Relaxed structures from a DFT study of Fe on Ti's site in Pb2ZrTiO6 (R3m)

They can include metastable forms and reference structures, such as a clean host or a free molecule. Learned potentials proposed many of the starting structures, and made any amorphous part.

A periodic cell (FeO36Pb12Ti5Zr6, charge -3, atomic moments summing to 3.1 μB), relaxed in r2SCAN with forces of up to 0.11 eV/Å left:
60
Lattice="5.7339 -6.621 -4.7477 -2.867 8.2762 -4.7477 5.7339 6.621 4.7477" pbc="T T T"
O 4.37 2.329 -7.65
Pb 2.91 4.891 -7.144
Fe 2.857 1.686 -6.286
O 5.936 -1.694 -5.255
O 4.329 0.621 -5.267
O 3.11 3.389 -5.263
O 1.347 5.633 -5.256
O 7.094 5.687 -5.271
O 4.223 5.947 -5.302
Pb 5.55 3.205 -4.853
Zr 5.711 -0.047 -3.883
Zr 8.546 4.928 -3.921
Zr 2.852 4.991 -3.862
O 7.367 -0.724 -2.86
O 5.63 1.751 -2.904
O 4.494 4.227 -2.868
O -1.221 4.254 -2.88
O 2.773 6.728 -2.853
O 8.617 6.667 -2.89
O 4.344 8.902 -2.878
O 1.635 9.232 -2.862
O 7.262 9.155 -2.923
O 4.312 -1.018 -2.798
O 1.58 -0.758 -2.833
O 1.492 3.933 -2.813
O 7.224 3.955 -2.757
Pb 8.467 1.646 -2.488
Pb 2.778 1.706 -2.453
Pb -0.24 6.662 -2.492
Pb 5.738 6.841 -2.437
Ti 2.882 -1.64 -1.529
Ti 8.607 -1.644 -1.508
Ti -0.02 3.314 -1.519
Ti 5.714 3.355 -1.538
Ti 2.816 8.261 -1.528
O 8.722 0.004 -0.566
O 1.372 2.331 -0.558
O 7.061 2.285 -0.577
O 4.21 2.573 -0.616
O 9.967 2.594 -0.576
O 4.252 12.493 -0.556
O 3.012 -0.017 -0.526
O 4.255 7.309 -0.537
O 7.075 7.352 -0.523
O 1.427 7.552 -0.492
O 3.087 9.947 -0.536
O 5.846 4.863 -0.441
Pb 5.788 0.029 -0.053
Pb 2.836 5.016 -0.061
Pb 8.476 5.215 -0.14
Pb 5.666 10.005 -0.066
Pb 0.021 0.039 0.015
Zr 2.91 1.676 0.841
Zr 8.608 1.729 0.821
Zr 5.696 6.648 0.869
O 2.696 3.407 1.895
O 8.424 3.391 1.919
O 4.296 5.582 1.916
O 5.627 8.383 1.891
Pb 5.796 3.375 2.283

A periodic cell (FeO78Pb26Ti12Zr13, charge -2, atomic moments summing to 3.9 μB), relaxed in r2SCAN:
130
Lattice="11.4679 -3.3105 4.7477 8.6009 1.6552 -9.4954 2.867 8.2762 9.4954" pbc="T T T"
Pb 8.596 1.656 -9.472
O 9.981 2.457 -7.644
Fe 8.585 1.661 -6.28
O 7.115 0.756 -5.256
O 10.128 0.756 -5.257
O 12.934 0.827 -5.292
O 15.774 0.85 -5.34
O 8.625 3.452 -5.262
Pb 11.323 3.248 -4.791
Zr 11.47 0.001 -3.855
Zr 17.178 0.034 -3.891
Zr 8.598 4.981 -3.859
O 13.02 -0.873 -2.858
O 15.691 -0.869 -2.863
O 18.688 -0.825 -2.918
O 5.739 1.765 -2.855
O 11.468 1.761 -2.851
O 17.202 1.785 -2.866
O 7.078 4.106 -2.852
O 12.805 4.086 -2.866
O 10.121 4.109 -2.846
Pb 8.597 1.665 -2.426
Pb 14.335 1.667 -2.424
Pb 11.469 6.631 -2.435
Ti 14.343 -1.649 -1.495
Ti 5.733 3.331 -1.494
Ti 11.474 3.312 -1.507
Ti 17.204 3.326 -1.505
O 2.876 0.014 -0.58
O 8.595 0.011 -0.573
O 14.339 0.016 -0.572
O 4.301 2.497 -0.578
O 7.178 2.495 -0.575
O 10.029 2.481 -0.579
O 12.91 2.485 -0.566
O 15.754 2.506 -0.58
O 11.482 4.965 -0.576
O 17.177 4.997 -0.576
O 10.028 7.442 -0.576
O 12.901 7.43 -0.586
O 18.621 2.549 -0.542
Pb 5.742 -0.003 -0.019
Pb 11.485 0.014 -0.024
Pb 17.284 -0.029 -0.026
Pb 8.589 4.969 -0.018
Pb 14.357 4.957 -0.025
Zr 2.88 1.682 0.871
Zr 8.604 1.662 0.875
Zr 14.356 1.653 0.875
Zr 11.471 6.593 0.863
Zr 17.185 6.636 0.887
O 11.488 8.335 1.823
O 11.48 -1.538 1.872
O 4.392 0.789 1.875
O 7.085 0.789 1.862
O 10.134 0.794 1.865
O 12.826 0.787 1.871
O 15.87 0.783 1.876
O 2.859 3.43 1.889
O 8.605 3.411 1.868
O 14.351 3.404 1.872
O 20.066 3.459 1.882
O 7.242 5.715 1.875
O 9.941 5.746 1.885
O 12.999 5.743 1.894
O 15.697 5.716 1.882
O 18.711 5.763 1.875
Pb 8.59 -1.65 2.311
Pb 14.33 -1.647 2.317
Pb 5.743 3.332 2.324
Pb 11.473 3.311 2.328
Pb 17.193 3.332 2.323
Pb 14.209 8.341 2.356
Pb 8.732 8.369 2.35
Ti 5.716 0.011 3.248
Ti 20.067 4.972 3.246
Ti 11.468 0.015 3.253
Ti 8.6 4.984 3.257
Ti 14.337 4.974 3.255
O 10.024 -0.8 4.157
O 12.915 -0.805 4.166
O 5.74 1.673 4.162
O 11.473 1.671 4.175
O 17.213 1.666 4.187
O 7.163 4.128 4.173
O 10.033 4.121 4.165
O 12.907 4.116 4.171
O 15.777 4.117 4.177
O 18.626 4.148 4.179
O 4.311 4.167 4.165
O 8.567 6.598 4.208
O 14.387 6.585 4.217
O 20.055 6.645 4.163
Pb 8.597 1.702 4.714
Pb 14.324 1.701 4.731
Pb 5.741 6.618 4.721
Pb 17.189 6.63 4.728
Pb 11.472 6.793 4.705
Zr 5.698 3.302 5.617
Zr 11.466 3.348 5.636
Zr 17.213 3.329 5.638
Zr 8.596 8.286 5.64
O 7.234 2.448 6.613
O 9.919 2.489 6.617
O 13.003 2.481 6.622
O 15.686 2.45 6.619
O 5.721 5.064 6.614
O 11.466 5.074 6.649
O 17.182 5.074 6.634
O 4.378 7.402 6.628
O 7.055 7.391 6.627
O 10.116 7.398 6.645
O 12.819 7.398 6.652
Pb 11.455 -0.11 7.104
Pb 8.596 4.964 7.062
Pb 14.341 4.977 7.073
Ti 14.324 1.673 8.001
Ti 5.731 6.628 7.995
Ti 11.464 6.617 7.998
O 14.349 3.343 8.923
O 7.165 5.8 8.926
O 10.023 5.8 8.931
O 12.9 5.801 8.94
O 15.763 5.817 8.937
O 18.624 5.8 8.948
O 12.908 0.903 8.959
Pb 11.457 3.314 9.472
Zr 14.336 4.978 10.379
O 12.812 4.112 11.374
O 8.624 6.737 11.366

A periodic cell (FeO78Pb26Ti12Zr13, atomic moments summing to 3.9 μB), relaxed in r2SCAN with forces of up to 0.14 eV/Å left:
130
Lattice="11.4679 -3.3105 4.7477 8.6009 1.6552 -9.4954 2.867 8.2762 9.4954" pbc="T T T"
O 10.039 2.456 -7.713
Fe 8.626 1.676 -6.311
O 10.01 0.91 -5.368
O 8.678 3.266 -5.364
O 7.138 0.798 -5.306
O 15.813 0.833 -5.295
O 12.911 0.868 -5.343
Pb 11.47 3.317 -4.807
Zr 11.513 0.015 -3.888
Zr 17.266 0.003 -3.865
Zr 8.641 4.996 -3.884
O 15.742 -0.868 -2.871
O 13.02 -0.839 -2.898
O 5.75 1.77 -2.866
O 11.481 1.773 -2.892
O 17.253 1.76 -2.883
O 7.133 4.082 -2.902
O 10.148 4.092 -2.886
O 12.84 4.106 -2.885
O 18.802 -0.873 -2.8
Pb 8.674 1.694 -2.46
Pb 14.389 1.68 -2.444
Pb 11.536 6.657 -2.437
Ti 14.373 -1.645 -1.505
Ti 5.794 3.338 -1.519
Ti 11.515 3.343 -1.513
Ti 17.253 3.323 -1.511
O 2.918 0.032 -0.604
O 8.642 0.02 -0.579
O 14.372 0.019 -0.589
O 4.348 2.521 -0.601
O 7.216 2.514 -0.577
O 10.08 2.502 -0.584
O 12.945 2.502 -0.594
O 15.812 2.496 -0.59
O 18.688 2.474 -0.594
O 11.514 4.999 -0.569
O 17.258 4.975 -0.574
O 10.075 7.466 -0.575
O 12.927 7.505 -0.564
Pb 17.264 -0.02 -0.054
Pb 0.132 0.053 -0.059
Pb 5.81 0.009 -0.036
Pb 11.513 0.024 -0.046
Pb 8.642 4.989 -0.034
Pb 14.376 4.995 -0.038
Zr 2.96 1.703 0.846
Zr 8.648 1.674 0.866
Zr 14.384 1.678 0.86
Zr 11.5 6.662 0.874
O 11.497 -1.541 1.866
O 4.451 0.798 1.859
O 7.136 0.793 1.877
O 10.16 0.788 1.871
O 12.857 0.795 1.854
O 15.902 0.8 1.851
O 2.911 3.444 1.858
O 8.65 3.43 1.863
O 14.37 3.432 1.862
O 20.109 3.415 1.864
O 7.282 5.746 1.867
O 9.989 5.783 1.878
O 13.022 5.772 1.856
O 15.723 5.755 1.865
O 18.76 5.757 1.873
O 11.521 8.423 1.925
Pb 8.669 -1.641 2.316
Pb 14.404 -1.62 2.282
Pb 5.796 3.332 2.309
Pb 11.512 3.343 2.305
Pb 17.234 3.346 2.305
Pb 14.332 8.367 2.279
Pb 8.679 8.313 2.352
Ti 5.785 0.012 3.242
Ti 11.521 0.026 3.233
Ti 8.636 4.981 3.244
Ti 14.37 5.005 3.234
Ti 20.116 4.989 3.249
O 12.958 -0.807 4.145
O 10.096 -0.831 4.187
O 5.787 1.669 4.166
O 11.514 1.676 4.163
O 17.246 1.693 4.152
O 7.203 4.143 4.171
O 4.347 4.159 4.16
O 10.077 4.157 4.165
O 12.939 4.16 4.159
O 15.806 4.176 4.166
O 18.672 4.162 4.165
O 8.606 6.617 4.184
O 20.116 6.639 4.183
O 14.342 6.668 4.151
Pb 8.642 1.666 4.712
Pb 14.379 1.706 4.698
Pb 5.794 6.635 4.706
Pb 17.259 6.641 4.705
Pb 11.487 6.684 4.697
Zr 5.766 3.317 5.618
Zr 11.506 3.336 5.615
Zr 17.247 3.337 5.618
Zr 8.656 8.298 5.626
O 7.289 2.436 6.614
O 9.982 2.456 6.61
O 13.025 2.453 6.61
O 15.718 2.463 6.609
O 5.75 5.07 6.626
O 11.51 5.085 6.615
O 17.223 5.096 6.609
O 4.413 7.408 6.614
O 7.104 7.396 6.607
O 10.143 7.391 6.636
O 12.841 7.437 6.599
Pb 11.545 -0.014 7.039
Pb 14.363 4.98 7.045
Pb 8.654 4.979 7.058
Ti 14.382 1.674 7.98
Ti 5.793 6.648 7.977
Ti 11.506 6.643 7.984
O 12.944 0.813 8.901
O 14.362 3.326 8.914
O 7.209 5.808 8.92
O 10.076 5.805 8.923
O 12.94 5.809 8.909
O 15.786 5.82 8.905
O 18.637 5.796 8.937
Pb 11.504 3.342 9.453
Zr 8.64 4.987 10.375
Zr 14.375 4.984 10.359
O 12.844 4.109 11.358
O 8.657 6.739 11.371

A periodic cell (FeO78Pb26Ti12Zr13, charge -1, atomic moments summing to 4.8 μB), relaxed in r2SCAN:
130
Lattice="11.4679 -3.3105 4.7477 8.6009 1.6552 -9.4954 2.867 8.2762 9.4954" pbc="T T T"
O 10.005 2.462 -7.651
Fe 8.609 1.661 -6.257
O 7.158 0.786 -5.301
O 10.133 0.837 -5.302
O 12.962 0.828 -5.299
O 15.803 0.834 -5.332
O 8.693 3.379 -5.304
Pb 11.361 3.246 -4.818
Zr 11.492 0.002 -3.872
Zr 17.228 0.016 -3.88
Zr 8.621 4.977 -3.87
O 13.03 -0.867 -2.871
O 15.723 -0.882 -2.878
O 18.74 -0.864 -2.888
O 5.747 1.762 -2.867
O 11.486 1.759 -2.872
O 17.218 1.769 -2.879
O 7.111 4.087 -2.874
O 10.137 4.087 -2.867
O 12.838 4.093 -2.855
Pb 8.632 1.68 -2.441
Pb 14.366 1.677 -2.44
Pb 11.523 6.637 -2.442
Ti 14.355 -1.647 -1.507
Ti 5.763 3.329 -1.507
Ti 11.5 3.321 -1.515
Ti 17.235 3.317 -1.508
O 2.903 0.01 -0.584
O 8.628 0.006 -0.577
O 14.384 0.009 -0.579
O 4.325 2.503 -0.585
O 7.2 2.494 -0.583
O 10.057 2.484 -0.584
O 12.93 2.474 -0.58
O 15.788 2.496 -0.581
O 18.652 2.497 -0.566
O 11.497 4.968 -0.575
O 17.224 4.978 -0.58
O 12.931 7.439 -0.591
O 10.059 7.45 -0.575
Pb 0.049 0.007 0.002
Pb 5.785 -0.003 -0.03
Pb 11.491 0.019 -0.033
Pb 17.23 -0.002 -0.035
Pb 8.621 4.973 -0.029
Pb 14.374 4.974 -0.036
Zr 2.917 1.677 0.862
Zr 8.632 1.666 0.868
Zr 14.364 1.664 0.869
Zr 11.491 6.614 0.864
O 11.497 -1.544 1.869
O 4.429 0.792 1.871
O 7.118 0.787 1.859
O 10.155 0.791 1.862
O 12.849 0.779 1.864
O 15.891 0.788 1.86
O 2.88 3.425 1.878
O 8.629 3.417 1.866
O 14.357 3.411 1.868
O 20.08 3.431 1.875
O 7.277 5.739 1.87
O 9.977 5.748 1.874
O 15.723 5.72 1.871
O 13.023 5.751 1.868
O 18.742 5.756 1.869
O 11.553 8.361 1.854
Pb 8.614 -1.644 2.308
Pb 14.36 -1.641 2.306
Pb 5.778 3.319 2.319
Pb 11.5 3.321 2.315
Pb 17.229 3.341 2.309
Pb 8.66 8.33 2.342
Pb 14.238 8.328 2.32
Ti 5.749 0.003 3.247
Ti 11.496 0.01 3.244
Ti 8.625 4.975 3.249
Ti 14.362 4.979 3.244
Ti 20.101 4.975 3.244
O 10.058 -0.81 4.167
O 12.936 -0.812 4.162
O 5.785 1.67 4.161
O 11.499 1.67 4.166
O 17.237 1.671 4.168
O 7.194 4.139 4.172
O 10.066 4.138 4.163
O 12.929 4.133 4.164
O 15.796 4.136 4.169
O 18.658 4.149 4.169
O 4.342 4.166 4.159
O 8.609 6.612 4.187
O 14.371 6.617 4.182
O 20.089 6.638 4.161
Pb 8.61 1.673 4.71
Pb 14.354 1.687 4.715
Pb 5.771 6.613 4.713
Pb 17.234 6.641 4.717
Pb 11.479 6.681 4.712
Zr 5.729 3.298 5.616
Zr 11.491 3.323 5.624
Zr 17.235 3.326 5.625
Zr 8.631 8.291 5.627
O 7.263 2.437 6.613
O 15.709 2.445 6.608
O 9.951 2.466 6.613
O 13.024 2.467 6.615
O 5.745 5.063 6.61
O 11.489 5.073 6.619
O 17.22 5.072 6.624
O 4.404 7.397 6.618
O 7.094 7.395 6.616
O 10.142 7.397 6.628
O 12.841 7.397 6.626
Pb 11.522 -0.078 7.08
Pb 8.63 4.958 7.053
Pb 14.358 4.968 7.059
Ti 14.361 1.669 7.993
Ti 5.769 6.629 7.984
Ti 11.491 6.624 7.993
O 12.927 0.877 8.935
O 14.371 3.333 8.914
O 7.195 5.795 8.915
O 10.052 5.797 8.918
O 12.927 5.797 8.922
O 15.787 5.816 8.925
O 18.655 5.793 8.921
Pb 11.492 3.32 9.462
Zr 8.618 4.978 10.375
Zr 14.363 4.976 10.372
O 12.839 4.094 11.36
O 8.662 6.735 11.361

A periodic cell (FeO78Pb26Ti12Zr13, charge +1, atomic moments summing to 2.8 μB), relaxed in r2SCAN with forces of up to 0.12 eV/Å left:
130
Lattice="11.4679 -3.3105 4.7477 8.6009 1.6552 -9.4954 2.867 8.2762 9.4954" pbc="T T T"
O 9.916 2.419 -7.582
Fe 8.608 1.663 -6.342
O 7.261 0.879 -5.392
O 9.948 0.883 -5.396
O 8.607 3.204 -5.39
O 12.871 0.846 -5.343
O 15.773 0.822 -5.304
Pb 11.469 3.315 -4.8
Zr 11.49 0.001 -3.876
Zr 17.217 0.004 -3.869
Zr 8.606 4.991 -3.873
O 12.982 -0.863 -2.886
O 15.692 -0.874 -2.887
O 5.744 1.759 -2.887
O 11.458 1.761 -2.891
O 17.218 1.751 -2.879
O 7.094 4.083 -2.891
O 10.116 4.082 -2.891
O 12.81 4.1 -2.883
O 18.758 -0.897 -2.831
Pb 8.615 1.672 -2.469
Pb 14.348 1.673 -2.439
Pb 11.482 6.631 -2.438
Ti 14.355 -1.653 -1.505
Ti 5.737 3.31 -1.509
Ti 11.472 3.322 -1.508
Ti 17.21 3.314 -1.508
O 2.848 0.002 -0.568
O 8.608 0.01 -0.583
O 14.341 0.004 -0.585
O 4.29 2.478 -0.567
O 7.166 2.488 -0.578
O 10.034 2.494 -0.583
O 12.904 2.489 -0.584
O 15.778 2.482 -0.579
O 18.651 2.45 -0.593
O 11.467 4.988 -0.569
O 17.224 4.963 -0.573
O 10.051 7.478 -0.57
O 12.893 7.477 -0.567
Pb 5.745 0.009 -0.037
Pb 11.47 0.01 -0.037
Pb 17.221 0.004 -0.049
Pb 8.607 4.966 -0.038
Pb 14.341 4.969 -0.039
Zr 2.868 1.652 0.874
Zr 8.605 1.662 0.867
Zr 14.341 1.658 0.87
Zr 11.471 6.636 0.873
O 11.47 -1.558 1.872
O 4.378 0.775 1.87
O 7.081 0.781 1.872
O 10.117 0.772 1.872
O 12.826 0.773 1.875
O 15.86 0.776 1.864
O 2.866 3.403 1.866
O 8.609 3.421 1.866
O 14.341 3.42 1.864
O 20.086 3.398 1.868
O 18.737 5.749 1.87
O 7.256 5.753 1.868
O 9.954 5.765 1.866
O 12.988 5.759 1.862
O 15.683 5.759 1.864
O 11.472 8.421 1.913
Pb 8.612 -1.641 2.307
Pb 14.335 -1.641 2.308
Pb 5.746 3.321 2.306
Pb 11.472 3.317 2.304
Pb 17.196 3.314 2.312
Pb 8.617 8.285 2.286
Pb 14.353 8.281 2.282
Ti 5.743 0.006 3.242
Ti 11.472 0.006 3.239
Ti 8.607 4.976 3.238
Ti 14.337 4.975 3.236
Ti 20.075 4.982 3.246
O 10.045 -0.843 4.181
O 12.892 -0.844 4.184
O 5.739 1.659 4.171
O 11.47 1.657 4.168
O 17.201 1.662 4.16
O 4.303 4.139 4.168
O 10.038 4.145 4.164
O 12.904 4.145 4.161
O 18.642 4.144 4.166
O 7.168 4.159 4.172
O 15.774 4.16 4.169
O 20.096 6.627 4.185
O 8.629 6.653 4.154
O 14.312 6.654 4.151
Pb 8.61 1.666 4.708
Pb 14.338 1.658 4.708
Pb 5.737 6.619 4.704
Pb 17.221 6.62 4.701
Pb 11.476 6.652 4.691
Zr 5.741 3.316 5.622
Zr 11.474 3.325 5.615
Zr 17.205 3.317 5.618
Zr 8.598 8.277 5.622
O 7.259 2.429 6.618
O 9.958 2.432 6.615
O 12.984 2.426 6.615
O 15.684 2.432 6.614
O 5.736 5.076 6.62
O 11.476 5.076 6.612
O 17.207 5.076 6.611
O 4.398 7.405 6.612
O 7.1 7.42 6.615
O 10.129 7.413 6.6
O 12.816 7.42 6.597
Pb 11.478 0.025 7.03
Pb 14.336 4.962 7.049
Pb 8.623 4.968 7.058
Ti 14.34 1.655 7.983
Ti 5.735 6.622 7.992
Ti 11.476 6.635 7.979
O 12.897 0.79 8.899
O 14.327 3.305 8.918
O 7.173 5.8 8.916
O 10.038 5.803 8.91
O 12.917 5.804 8.906
O 15.787 5.788 8.911
O 18.679 5.812 8.902
Pb 11.48 3.338 9.446
Zr 8.611 4.973 10.367
Zr 14.345 4.972 10.361
O 12.824 4.089 11.361
O 8.607 6.723 11.373
Pb 14.345 4.973 14.159

A periodic cell (FeO78Pb26Ti12Zr13, charge -2, atomic moments summing to 3.9 μB), relaxed in r2SCAN:
130
Lattice="11.4679 -3.3105 4.7477 8.6009 1.6552 -9.4954 2.867 8.2762 9.4954" pbc="T T T"
O 9.924 2.547 -7.66
Fe 8.566 1.63 -6.281
O 7.138 0.681 -5.283
O 13.024 0.745 -5.254
O 10.233 0.906 -5.279
O 8.626 3.441 -5.268
Pb 11.252 3.175 -4.85
Zr 11.457 -0.014 -3.862
Zr 17.169 0.026 -3.896
Zr 8.594 4.973 -3.86
O 12.97 -0.95 -2.86
O 18.638 -0.917 -2.929
O 15.643 -0.824 -2.893
O 5.811 1.757 -2.868
O 11.556 1.752 -2.858
O 17.258 1.771 -2.865
O 7.05 4.149 -2.864
O 10.098 4.051 -2.857
O 12.797 4.153 -2.814
Pb 8.56 1.65 -2.435
Pb 14.311 1.666 -2.438
Pb 11.48 6.598 -2.441
Ti 14.317 -1.656 -1.504
Ti 5.725 3.329 -1.498
Ti 11.462 3.298 -1.525
Ti 17.213 3.301 -1.508
O 2.807 -0.005 -0.568
O 8.514 0.001 -0.588
O 14.28 0.013 -0.587
O 4.335 2.441 -0.572
O 10.05 2.416 -0.593
O 7.206 2.546 -0.585
O 12.924 2.522 -0.556
O 15.769 2.461 -0.588
O 11.399 4.952 -0.567
O 17.13 4.987 -0.589
O 12.933 7.35 -0.608
O 10.057 7.503 -0.562
O 18.634 2.581 -0.525
Pb 5.753 -0.018 -0.026
Pb 11.481 0.01 -0.028
Pb 17.254 -0.022 -0.025
Pb 14.331 4.941 -0.046
Pb 8.587 4.957 -0.027
Pb 11.454 9.925 0.016
Zr 2.888 1.672 0.865
Zr 8.607 1.653 0.867
Zr 14.345 1.651 0.869
Zr 11.458 6.583 0.857
Zr 17.176 6.62 0.874
O 7.038 0.859 1.839
O 11.635 8.325 1.818
O 11.548 -1.551 1.87
O 4.336 0.71 1.9
O 10.1 0.729 1.868
O 15.837 0.708 1.858
O 12.794 0.824 1.861
O 2.888 3.422 1.887
O 8.675 3.406 1.856
O 14.401 3.389 1.882
O 20.135 3.447 1.885
O 7.216 5.658 1.864
O 12.975 5.683 1.872
O 15.675 5.744 1.882
O 18.675 5.688 1.858
O 9.913 5.807 1.895
Pb 8.558 -1.675 2.299
Pb 14.292 -1.656 2.31
Pb 5.749 3.324 2.323
Pb 11.463 3.298 2.321
Pb 17.188 3.351 2.31
Pb 14.16 8.308 2.32
Pb 8.668 8.374 2.345
Ti 5.7 -0.004 3.249
Ti 14.323 4.972 3.245
Ti 20.071 4.963 3.242
Ti 11.46 -0.003 3.255
Ti 8.594 4.978 3.251
O 7.231 -0.743 4.134
O 19.992 6.645 4.144
O 10.073 -0.867 4.172
O 12.946 -0.772 4.156
O 5.701 1.662 4.165
O 11.436 1.663 4.167
O 17.151 1.658 4.175
O 7.191 4.067 4.154
O 12.922 4.079 4.165
O 18.649 4.097 4.17
O 4.336 4.216 4.167
O 10.057 4.171 4.169
O 15.789 4.161 4.182
O 8.504 6.585 4.208
O 14.307 6.604 4.191
Pb 8.566 1.684 4.715
Pb 14.324 1.697 4.724
Pb 5.722 6.596 4.709
Pb 17.175 6.645 4.712
Pb 11.408 6.71 4.71
Zr 5.678 3.28 5.613
Zr 11.456 3.318 5.628
Zr 17.21 3.329 5.631
Zr 8.578 8.281 5.633
O 7.217 2.403 6.595
O 9.903 2.517 6.625
O 12.991 2.451 6.611
O 15.665 2.481 6.608
O 5.796 5.064 6.588
O 11.517 5.072 6.62
O 17.244 5.06 6.642
O 4.336 7.338 6.626
O 10.068 7.333 6.627
O 7.013 7.449 6.626
O 12.763 7.458 6.623
Pb 8.57 4.936 7.049
Pb 11.488 -0.161 7.082
Pb 14.326 4.947 7.056
Ti 14.321 1.659 7.997
Ti 5.727 6.624 7.989
Ti 11.453 6.604 7.992
O 12.917 0.876 8.946
O 14.312 3.342 8.91
O 7.186 5.836 8.919
O 10.049 5.751 8.924
O 12.923 5.843 8.919
O 15.792 5.771 8.944
O 18.664 5.853 8.925
Pb 11.452 3.287 9.462
Zr 14.322 4.965 10.375
O 12.773 4.159 11.368
O 8.703 6.725 11.361

A periodic cell (FeO36Pb12Ti5Zr6, charge -2, atomic moments summing to 3.9 μB), relaxed in r2SCAN with forces of up to 0.19 eV/Å left:
60
Lattice="5.7339 -6.621 -4.7477 -2.867 8.2762 -4.7477 5.7339 6.621 4.7477" pbc="T T T"
O 1.602 2.66 -7.658
O 4.381 2.268 -7.645
Pb 2.814 4.9 -7.154
Fe 2.854 1.67 -6.269
O 1.361 5.722 -5.267
O 7.084 5.653 -5.316
O 5.899 -1.685 -5.249
O 4.256 0.593 -5.244
O 3.061 3.465 -5.249
O 4.253 6.006 -5.243
Pb 2.939 -1.532 -4.812
Pb 0.088 3.254 -4.8
Pb 5.572 3.309 -4.841
Pb 5.732 -6.61 -4.741
Zr 5.743 0.012 -3.863
Zr 8.59 4.923 -3.889
Zr 2.858 4.997 -3.843
O 5.525 1.768 -2.861
O 8.39 6.671 -2.921
O 2.679 6.783 -2.852
O 1.629 9.273 -2.869
O 4.313 -1.008 -2.843
O 1.61 -0.722 -2.837
O 7.376 -0.697 -2.849
O 1.431 3.945 -2.83
O 7.166 3.934 -2.834
O -1.283 4.244 -2.826
O 4.467 4.259 -2.844
O 4.337 8.914 -2.835
Pb 2.909 1.669 -2.453
Pb 8.65 1.677 -2.442
Pb -0.148 6.7 -2.422
Pb 5.853 6.718 -2.417
Ti 2.861 -1.65 -1.486
Ti 8.588 -1.635 -1.482
Ti 0.003 3.338 -1.48
Ti 5.753 3.355 -1.51
Ti 2.859 8.264 -1.493
O 3.051 0.032 -0.573
O 8.775 0.028 -0.555
O 4.22 2.642 -0.571
O 3.04 9.939 -0.566
O 1.342 2.353 -0.543
O 7.056 2.361 -0.535
O 9.943 2.655 -0.55
O 5.858 4.975 -0.538
O 4.148 7.324 -0.485
O 1.347 7.601 -0.547
O 6.964 7.606 -0.488
O 4.247 12.568 -0.522
Pb 5.723 0.009 -0.04
Pb 2.891 5.008 -0.042
Zr 2.875 1.691 0.858
Zr 8.582 1.708 0.868
Zr 5.759 6.627 0.893
O 2.684 3.418 1.904
O 8.457 3.426 1.926
O 4.304 5.576 1.888
O 5.507 8.379 1.908
Pb 5.693 3.31 2.312
